{"compound": "ordered In0.6Al0.4Sb", "space_group": "R3m", "system": "at 1.5 GPa", "method": "PET-OMat-S (machine-learned potential)", "volume [Å³ per atom]": 32.8}
{"compound": "ZrSe2", "space_group": "P-3m1", "system": "at 3 GPa", "method": "PBE+D3(BJ)", "shear modulus (Hill average) [GPa]": 36.46, "Young's modulus (Hill average) [GPa]": 89.80, "elastic constant C11 [GPa]": 123.6, "elastic constant C12 [GPa]": 28.32, "elastic constant C13 [GPa]": 25.24, "elastic constant C33 [GPa]": 99.93}
{"compound": "TiSnSr2O6", "space_group": "Fm-3m", "method": "GGA-PBEsol", "formation energy [eV per atom]": -2.78}
{"compound": "SnSi11", "space_group": "R3", "system": "on the lattice of GeSi11", "method": "r²SCAN", "calculated smallest direct gap [eV]": 1.238}
{"compound": "2H-SiC", "system": "+1% biaxial strain in the (11-20) plane", "expt.": "unstrained SiC (3-layer polytype, F-43m): highest zone-centre phonon 795 cm⁻¹ (Raman)", "method": "MEAM (force field)", "remark": "without LO-TO splitting", "highest zone-center phonon frequency [cm⁻¹]": 1221}
{"compound": "VZr2C", "space_group": "P6_3/mmc", "method": "SevenNet-0 (machine-learned potential)", "elastic constant C44 [GPa]": 20.58}
{"compound": "Sb2Al3P4As", "space_group": "R3m", "method": "MACE-MPA-0 (machine-learned potential)", "formation energy [eV per atom]": -0.19}
{"compound": "ordered Sn0.5Ge0.5O2", "space_group": "P-42_1m", "method": "PBE+U", "hole mass (harmonic mean over directions) [m_e]": 1.459}
{"compound": "ordered Al0.5In1.5NAs", "space_group": "Pm", "system": "-1.5% uniaxial strain along [100]", "method": "PBE+D3(BJ)", "density of states within about 0.2 eV of the Fermi level [states/eV per atom]": 0.136, "energy relative to the unstrained cell [meV/atom]": 0.512, "uniaxial stress, positive in tension [GPa]": -0.557}
{"compound": "Ti", "space_group": "P6/mmm", "method": "GFN1-xTB (tight binding)", "lowest optical phonon at the zone centre (negative if imaginary) [cm⁻¹]": -44.81}
{"compound": "2H-Au", "system": "+1.6% biaxial strain in the (11-20) plane, other dimensions held", "method": "PET-OMat-S (machine-learned potential)", "remark": "without LO-TO splitting", "highest zone-center phonon frequency [cm⁻¹]": 118}
{"compound": "V2PbO4", "space_group": "Cmmm", "method": "r²SCAN", "largest spin moment on one atom [μB]": 1.860}
{"compound": "ZrTiNb2N4", "space_group": "R3m", "system": "-1% biaxial strain in the (0001) plane", "method": "PET-OMat-S (machine-learned potential)", "volume [Å³ per atom]": 10.9}
{"compound": "ordered AlAs0.5Sb0.5", "space_group": "Pmm2", "method": "LAK", "remark": "doubtful: it includes the strain energy of another functional's geometry", "formation energy [eV per atom]": -0.37}
{"compound": "c-BN", "system": "+3% uniaxial strain along [111]", "expt.": "unstrained BN (cubic (fcc), F-43m): a = 3.615 Å; unstrained BN (cubic, F-43m): density 3.489 g/cm³ (single crystal)", "method": "GGA-PBEsol", "lattice constant a [Å]": 3.636, "density [g/cm³]": 3.432, "mean distance to the nearest neighbour [Å]": 1.563, "shortest distance from B to its first shell of neighbours [Å]": 1.563, "longest distance from B to its first shell of neighbours [Å]": 1.608, "mean transverse strain [%]": -0.206}
{"compound": "In2BSb3", "space_group": "P-3m1", "system": "+2% biaxial strain in the (11-20) plane, other dimensions held", "method": "GGA-PBEsol", "remark": "doubtful", "energy relative to the unstrained cell [meV/atom]": 6.990}